Computed values

BaGa2Ge2O8 (C2/c)
functional: DFT (r2SCAN)
atomic volume: 15.8 Å3/atom
expt.: volume = 15.65 Å³/atom (diffraction)

BaCu2SiS4 (I222)
functional: DFT (r2SCAN)
r2SCAN band gap before spin-orbit correction: 1.38 eV